An oxygen interstitial in gamma-Ca2SiO4 in Pnma, #62 was studied in r2SCAN meta-GGA, where its binding energy of a single interstitial O atom equals -1.09 eV, its relaxation volume of one O interstitial equals 7.4 Å3 and its net cell magnetic moment change ΔM for one added O atom equals 0.00 μB.

Within an estimate of Ce³⁺'s light (r2SCAN+U ΔSCF and a learned potential's force constants), Hf2Al3La2NaO12 in I41/acd, #142 is found to have a Ce(III) luminescence Stokes shift (est.) of 0.29 eV and an estimated spectral width of each of the two luminescence bands of trivalent cerium at 300 K of 230 meV.

a La3Ca2N4(001) slab in C2/m, #12 was studied in r2SCAN meta-GGA, where its γ_surf equals 0.70 J m-2.

Within r2SCAN meta-GGA, Bi11InPd6 in Cm, #8 is found to have a magnetic moment of 0.00 Bohr magnetons per atom.

Mn2NiCuS4 in I-42m, #121 was studied in r2SCAN meta-GGA, where its ρ_calc equals 3.96 g/cc, its ΔE vs. competing phases equals 30 meV/atom and its cohesion energy equals 4.08 eV atom⁻¹.

Within r2SCAN meta-GGA, Ni2Cu49Ge6 in Cm is found to have a ρ_calc of 9.03 g/cc, a ΔE vs. competing phases of 38 meV/atom, a cohesion energy of 3.90 eV atom⁻¹ and a DOS(E_F) of 0.31 per eV per atom.

Ni2Fe in P-3m1, #164 was studied in r2SCAN meta-GGA, where its largest atom-resolved magnetic moment equals 2.90 μB, its μ_0M equals 1.50 T, its abs(P(E_F)) equals 65 % and its energy of the lowest non-ferromagnetic order relative to the ferromagnetic state equals 22 meV per magnetic atom. In experiments on Ni2Fe (alloy, Fm-3m), the saturation moment per atom is 1.444 μB (2 K, SQUID).

Within DFT (PBEsol), the (130) surface of SrTa4C4 in I4/m is found to have an E_vac − E_F of 3.62 eV.

Within r2SCAN meta-GGA, a Pb3LiSiSe4Cl3(12-30) slab in P63, #173 (remark: perhaps lowered by a distortion) is found to have a γ_surf of 0.28 J m-2.

TcTa3ThY11O28 in P2, #3 was studied in r2SCAN meta-GGA, where its formation energy equals -3.63 eV atom⁻¹.

HgZn3O4 in P21 was studied in r2SCAN+rVV10, where its V/N equals 12.8 Å³/atom.

Within r2SCAN+rVV10, CuSr2BaSbTe2 in P63/mmc, #194 is found to have a rigidity modulus of 27 GPa and a tensile modulus of 67 GPa.